| Crystal | Symmetry | Case | Method | Calculated band gap [eV] | expt. |
|---|---|---|---|---|---|
| In2Te2S3 | C2/m, #12 | - | HSE06+D3 | 1.05 | - |
| Sr2CuO2I | R-3m, #166 | under biaxial strain of -1.6% in the (0001) plane | HSE06 | 4.10 | - |
| Cu2CdSiTe4 | Ama2, #40 | +4.5% shear deformation between [100] and [010] | PBEsol+D3(BJ) | 0.35 | - |
| MgAuP | P63/mmc, #194 | - | sX-LDA | 0.00 | - |
| Ruddlesden-Popper Sr2SnO4 | I4/mmm, #139 | -3% uniaxial strain parallel to [110] | HSE06 | 4.63 | unstrained Sr2SnO4 (Cmce): optical gap 4.6 eV (roughly, at an unstated temperature, by optical absorption) |
| BaTiAs2O8 | P-3 | - | ωB97X | 9.81 | - |
| Sc2IrNi2Pt | C2/c, #15 | - | LDA | 0.00 | - |
| Ir3Pt2Al5 | P4/mmm, #123 | under biaxial strain of +2% in the (001) plane | r²SCAN | 0.00 | - |
| TiNi6Pb | P4/mmm | - | HSE06 | 0.00 | - |
| La3PtPd8 | R-3m, #166 | - | r2SCAN+SOC | 0.00 | - |
| Zr3AlSe | Cmcm, #63 | at the lattice parameters of Zr3AlS | HSEsol | 0.00 | - |
| PtSi4 | Ccce, #68 | pressurized to 2.5 GPa | SCAN | 0.00 | - |
| KBa2O6I | Fm-3m, #225 | - | HSE06 | 5.08 | - |
| Pd8Li | I4/mmm, #139 | - | HSE06 | 0.00 | - |
| Si | C2/m, #12 | - | GW (G0W0 from PBEsol) | 0.73 | Si (phase not stated): band gap 1.12 eV (indirect, intrinsic) |
| Bi5SbS4Te5 | P3m1, #156 | ε_biax = +2% in the (0001) plane, all other strains zero | HSE06+D3 | 0.55 | - |
| V12Cu3Ni | I4/mmm, #139 | at the lattice parameters of Ti12Cu3Ni | HSE06 | 0.00 | - |
| Ta6CrOsRu4 | Immm, #71 | pressurized to 3 GPa | HSE06 | 0.00 | - |
| K2NiCoH6 | P-3m1, #164 | - | LDA | 0.00 | - |
| K2TlPO4 | Imm2 | +1.5% biaxial strain in the (001) plane | DD-RSH-CAM | 6.81 | - |
| HfZrNi2Au | Cmmm, #65 | under biaxial strain of -1% in the (001) plane | LDA | 0.00 | - |
| Ge4Si3C | R3m | +3% biaxial strain in the (11-20) plane, other dimensions held | r²SCAN | 0.00 | - |
| KrF3 | P21/c | at 0.5 GPa | r2SCAN+D3(BJ) | 3.03 | - |
| Hf3Zr2MnGaSb2 | Amm2, #38 | spin-unpolarized | HSE06 | 0.00 | - |